Simulation summary

With HSE06 hybrid DFT, we obtain for LaOI in P4/nmm a calculated Eg of 4.6 eV. In experiments on it, the optical gap is 4.82 eV (powder, diffuse reflectance edge). Calculations on yttrium platinum iodide (Y2PtI2) in P-3m1 with r²SCAN+rVV10 yield a theoretical density of 6.62 g/cm3, a formation energy with respect to competing phases of 37 meV/atom, a cohesive energy of the solid of 4.96 eV/atom and a DOS(EF) of 0.29 per eV per atom. With r2SCAN meta-GGA, we obtain for LiNbSiO5 in Cc a total magnetic moment per atom of 0.0 μB per atom. Calculations on K2FeSiO4 in I-4 with r²SCAN+U (remark: the magnetic order is undecided) yield a total magnetic moment per atom of 0.0 μB per atom. With DFT (PBE), we obtain for niobium ruthenium boride (NbRu3B) in Pm-3m a heat of formation of -0.3 eV/atom. With r2SCAN meta-GGA, we obtain for potassium rhodium telluride (K3Rh5Te10) in Cm (metal: K) a cathodic limit vs. K of 1.59 V, a Q_red (first step, K uptake) of 28 mAh/g, an oxidation potential vs. K metal of 1.59 V and a first-step K extraction capacity of 42 mAh/g. Calculations on cobalt nitride (Co3N) in P6_322 with r2SCAN meta-GGA yield a maximum local magnetic moment of 1.36 μ_B, a μ_0M_s of 0.00 T, an unsigned degree of spin polarisation at EF of 0.0 % and an energy of the lowest non-ferromagnetic order relative to the ferromagnetic state of -21 meV per magnetic atom. With r²SCAN+rVV10, we obtain for Cu3PSeS3 in Pmn2_1 a theoretical density of 4.67 g/cm3, a formation energy with respect to competing phases of 13 meV/atom and a cohesive energy of the solid of 3.80 eV/atom. Calculations on Rb2MnBr4 in I4/mmm with r²SCAN+U+rVV10 yield a theoretical density of 3.81 g/cm3 and a formation energy with respect to competing phases of 9 meV/atom. With r²SCAN+rVV10, we obtain for PaPo2 in P4/nmm a heat of formation of -0.5 eV/atom. With r²SCAN linear response, Monte Carlo, we obtain for MgNiTc2O6 in R3 (transition: Néel) a Néel point calculated by the linear-response method of 421 K. With r2SCAN meta-GGA, we obtain for chromium iron arsenide (CrFeAs) in F-43m a heat of formation of 0.0 eV/atom. Calculations on HfNbTe in P4/nmm with r²SCAN+D4 yield a total magnetic moment per atom of 0.0 μB per atom. With r²SCAN+U, we obtain for bismuth chromium oxide (BiCrO3) in I-42d a volume per atom of 13 Å3/atom. When BiCrO3 (C2/c) is measured, the volume is 11.77 Å³/atom (50 K, diffraction). With r2SCAN meta-GGA, we obtain for Tl3BSe3 in P21/m a high-frequency dielectric constant ε∞ (r2SCAN) of 7.95. With r2SCAN meta-GGA, we obtain for Cs2NaFeAs2 in Ibam a theoretical density of 4.47 g/cm3, a formation energy with respect to competing phases of -21 meV/atom and a cohesive energy of the solid of 2.64 eV/atom. Calculations on strontium titanium fluoride (SrTiF6) in R-3 with HSE06 hybrid DFT yield a calculated Eg (direct) of 7.21 eV. With r²SCAN+rVV10, we obtain for intermetallic Na2AuBi in Cmcm a volume per atom of 26 Å3/atom. Calculations on Rb2GeS3 in C2/m with r²SCAN+rVV10 yield a volume per atom of 30 Å3/atom. As measured, Rb2GeS3 (C2/m) has a volume of 30.40 Å³/atom (296 K, diffraction). Calculations on Cu2AlBS4 in P-42m with HSE06 hybrid DFT yield a heat of formation of -0.7 eV/atom. With HSEsol, we obtain for Cs3SbSe3 in P2_13 a calculated Eg of 3.1 eV. With r2SCAN meta-GGA, we obtain for zirconium tin boride (Zr5Sn3B) in P6_3/mcm a total magnetic moment per atom of 0.0 μB per atom. Calculations on strontium copper arsenide (SrCuAs) in P6_3/mmc (temperature: 300, doping: 20) with r²SCAN with spin-orbit coupling yield an n-type conductivity mass at room temperature and a doping level of 10²⁰ cm⁻³ of 0.71 m0, a maximum n-type power factor at room temperature (τ = 10 fs) of 15.6 μW/(cm K²), a doping-optimised n-type power factor along the most favourable axis at room temperature for a 10 fs scattering time of 20.0 μW/(cm K²), a hole m*_cond at p = 10²⁰ cm⁻³ and 300 K of 0.27 m0, a maximum p-type power factor at room temperature (τ = 10 fs) of 4.7 μW/(cm K²) and a peak thermoelectric power factor (PF) for holes along the most favourable axis at room temperature with a constant relaxation time of 10 fs of 6.6 μW/(cm K²). Calculations on sodium magnesium phosphide (NaMgP) in P4/nmm with r2SCAN meta-GGA yield a volume per atom of 21 Å3/atom.